Computed values

Formula; Space group; Case; Functional; Remark; Result; lab value
orthorhombic PbGe2SiO8; Cmmm; in the SnGe2SiO8 lattice; GGA-PBEsol; doubtful; "mean high-frequency relative permittivity 4.711; directionally averaged long-wavelength refractive index 2.171"; -
orthorhombic BeSrO2; Cmcm; -; r²SCAN; -; "theoretical density 4.790 g/cm^3; mean nearest-neighbour distance 1.895 Å; unit-cell parameter a 3.122 Å; unit-cell edge length b 10.89 Å; unit-cell parameter c 5.247 Å; average of the 4 shortest interatomic distances from the Be site 1.716 Å"; -
hexagonal Ru6Ge2Si; P-6; biaxially strained by +1% in the (0001) plane; r²SCAN; -; DOS within ~0.2 eV of E_F 0.722 states/eV per atom; -
hexagonal ordered GaTe0.5Se0.5; P-6m2; at a pressure of 1 GPa; r²SCAN; -; theoretical direct gap E_g,dir 0.572 eV; GaTe0.5Se0.5 (alloy, monoclinic, C2/m): band gap 1.8 eV (nanostructure, photoluminescence)
trigonal MoNbS3Se; P3m1; -; GFN1-xTB (tight binding); without LO-TO splitting; highest Γ-point phonon frequency 365 1/cm; -
TaWN2; P-6m2; -2.25% biaxial strain in the (10-10) plane; GGA-PBE; -; "DOS within ~0.2 eV of E_F 0.405 states/eV per atom; average Fermi velocity 5.588 10⁵ m/s"; -
orthorhombic FeB2; Pnma; -; GGA-PBEsol; without LO-TO splitting; highest Γ-point phonon frequency 945 1/cm; -
trigonal GeSi2; P-3m1; biaxially strained by +2% in the (0001) plane; GGA-PBE; -; theoretical direct gap E_g,dir 0.713 eV; -
monoclinic AlGa5N6; Cm; -2.4% uniaxial strain parallel to [010]; GGA-PBE; -; V/N 11 Å³/atom; -
monoclinic Ti3SiO8; C2/m; -; GFN1-xTB (tight binding); -; V/N 9 Å³/atom; -
hexagonal AlInSc2O6; P-6m2; -; SevenNet-0 (machine-learned potential); -; "elastic stiffness c44 77.55 GPa; ν (Hill average) 0.328; polycrystalline longitudinal sound velocity 7.565 km s⁻¹; transverse acoustic velocity v_T in polycrystalline form 3.830 km s⁻¹; Debye temperature from elastic constants 557.6 K"; -
monoclinic P3Sb; Pm; -; DFT-LDA; -; V/N 20 Å³/atom; -
tetragonal Fe4Hg3O6F6; I-42m; -; r²SCAN; -; largest on-site spin moment 3.840 Bohr magnetons; -
InAlO3; R3m; -2% biaxial strain in the (11-20) plane; AM05; -; conduction-band effective mass 0.26 m₀; -
orthorhombic Hf2LuKO6; Pmm2; -; GGA-PBE; -; theoretical direct gap E_g,dir 4.384 eV; -
Pb2ZrSnO6; Fm-3m; -; GGA-PBEsol; -; "lowest optical-branch frequency at the BZ center (negative for an imaginary mode) -171.3 1/cm; mean high-frequency relative permittivity 6.558; directionally averaged long-wavelength refractive index 2.561; refractive index difference n_e − n_o 0.000"; -
ZrTi3O8; C222; +3.6% shear strain between [100] and [010]; rigid-ion Morse (force field); -; "total energy per atom referenced to zero strain 2.957 meV/atom; shear stress σ_s 2.168 GPa"; -
defect chalcopyrite ZnGa2Se4; I-4; +1% biaxial strain in the (001) plane; r²SCAN; -; V/N 24 Å³/atom; -
cubic Al2CoPt; Fm-3m; -; GGA-PBEsol; -; "DOS within ~0.2 eV of E_F 0.432 states/eV per atom; average Fermi velocity 4.985 10⁵ m/s; spin polarization near the Fermi level -15.71 %; largest on-site spin moment 0.850 Bohr magnetons"; -
PbBr2; -; sheet; DFT-LDA; -; electron affinity (EA) 4.5 eV; -
rhombohedral Al3InMg2O8; R-3m; biaxially strained by -4.5% in the (10-10) plane; SevenNet-l3i5 (machine-learned potential); -; "total energy per atom referenced to zero strain 46.51 meV/atom; mean in-plane stress σ_∥ (positive = tensile) -16.04 GPa"; -
rhombohedral GaYO3; R-3c; -; SevenNet-l3i5 (machine-learned potential); without LO-TO splitting; highest Γ-point phonon frequency 680 1/cm; -
trigonal Ge2BiGaTe5; P3m1; biaxially strained by -1.5% in the (0001) plane; rev-vdW-DF2; -; V/N 29 Å³/atom; -
trigonal Ge3S4Se2; P-3m1; in the Sn3S4Se2 lattice; PBE+D3(BJ); doubtful: the gap is so narrow that the bands may be crossed or inverted; theoretical energy gap 0.0 eV; -
α-MgH2; P42/mnm; -; GGA-PBEsol; without LO-TO splitting; highest Γ-point phonon frequency 1472 1/cm; -
monoclinic TiSc4N4P; Cm; -; GGA-PBEsol; -; V/N 12 Å³/atom; -
monoclinic Sn5Pb5S6Te4; Cm; biaxially strained by -2.4% in the (100) plane; GGA-PBE; -; "total energy per atom referenced to zero strain 9.787 meV/atom; mean in-plane stress σ_∥ (positive = tensile) -2.273 GPa"; -
tetragonal CsO2; -; biaxially strained by -1.2% in the (001) plane; GGA-PBEsol; -; V/N 22 Å³/atom; unstrained CsO2 (I4/mmm): volume 24.55 Å³/atom (diffraction)
monoclinic Sc4Y3N7; Cm; -; LAK; -; harmonic mean of the directional hole effective masses 0.382 m₀; -
orthorhombic NbBiPb2O6; Pmm2; -; DFT-LDA; -; "unit-cell parameter a 3.875 Å; unit-cell edge length b 7.844 Å; unit-cell parameter c 5.290 Å; theoretical density 8.389 g/cm^3; mean nearest-neighbour distance 2.067 Å"; -
Ba3Ti2SnO9; Cmm2; +2.4% uniaxial strain along [010], other dimensions held; GGA-PBEsol; -; "total energy per atom referenced to zero strain 6.694 meV/atom; applied uniaxial stress (σ > 0 for tension) 6.989 GPa"; -
orthorhombic NbTaAsP; Imm2; biaxially strained by +0.75% in the (001) plane; GGA-PBE; -; theoretical energy gap 0.0 eV; -